First-principles data

lithium niobium oxide (Li3NbO4) in C2; HSE06; calculated band gap: 4.55 eV
lanthanum niobium nitride (La3Nb2N6) in I4/mmm; r2SCAN; calculated band gap: 0.00 eV
BaCuSbSe3 in Cc; HSE06; calculated band gap: 1.50 eV
AuCrS2 in R-3m; r2SCAN+rVV10; calculated band gap: 1.11 eV
barium lanthanum tantalum oxide (Ba2LaTaO6) in C2/m; GW (G0W0@r2SCAN); calculated band gap: 5.47 eV
GaAlCl4 in Pnna; HSE06; calculated band gap: 5.31 eV
BaSrTi2O6 in Cm; r2SCANh; calculated band gap: 3.48 eV [experiment: Ba0.5Sr0.5TiO3 (alloy, Pm-3m): optical gap 3.96 eV (film)]
CoGe2H6Mg6 in I4/mmm; r2SCAN; calculated band gap: 0.00 eV
Cs3H3S2 in C2; r2SCAN; calculated band gap: 3.30 eV
PbSb2O6-type O6Sb2Sr in P-31m; DD-r2SCANH with spin-orbit coupling; calculated band gap: 6.52 eV [experiment: band gap 5.0 eV (powder, optical)]
As2Ba3O2Zn2 in C2/m; G0W0 with spin-orbit coupling; calculated band gap: 1.44 eV
CaPd2I6 in C2/m; HSE06 with spin-orbit coupling; calculated band gap: 0.85 eV
AlCuP4Si2 in Pmn2_1; HSE06; calculated band gap: 1.26 eV
ScNbNi2P2 in P21/m; r2SCAN; calculated band gap: 0.00 eV
1T-GeI2; HSE06; calculated band gap: 2.56 eV [experiment: band gap 2.59 eV (optical measurement)]
intermetallic Ac2PdPt in Amm2; r2SCAN; calculated band gap: 0.00 eV
potassium calcium tin chloride (K2CaSnCl6) in Fm-3m; HSE06; calculated band gap: 4.30 eV
TcOs3Pt2Be2 in P4mm; r2SCAN; calculated band gap: 0.00 eV
CdZnOF2 in C2; HSE06; calculated band gap: 2.25 eV
Na2Zn(N3)4 in C2/m; r2SCAN; calculated band gap: 3.13 eV
IKO3 in I-42m; HSE06; calculated band gap: 4.18 eV [experiment: IKO3 (P1): optical gap 4.02 eV (single crystal, 298 K, optical absorption edge)]
AsKSe2 in C2/c; r2SCAN+rVV10; calculated band gap: 1.53 eV
barium tantalum vanadium oxide (BaTa2V2O11) in Cm; DD-r2SCANH with spin-orbit coupling; calculated band gap: 5.08 eV [experiment: BaTa2V2O11 (R-3m): band gap 2.36 eV (powder, UV-vis diffuse reflectance)]
beryllium rhodium oxide (BeRh2O4) in Pnma; GW (G0W0@r2SCAN); calculated band gap: 2.14 eV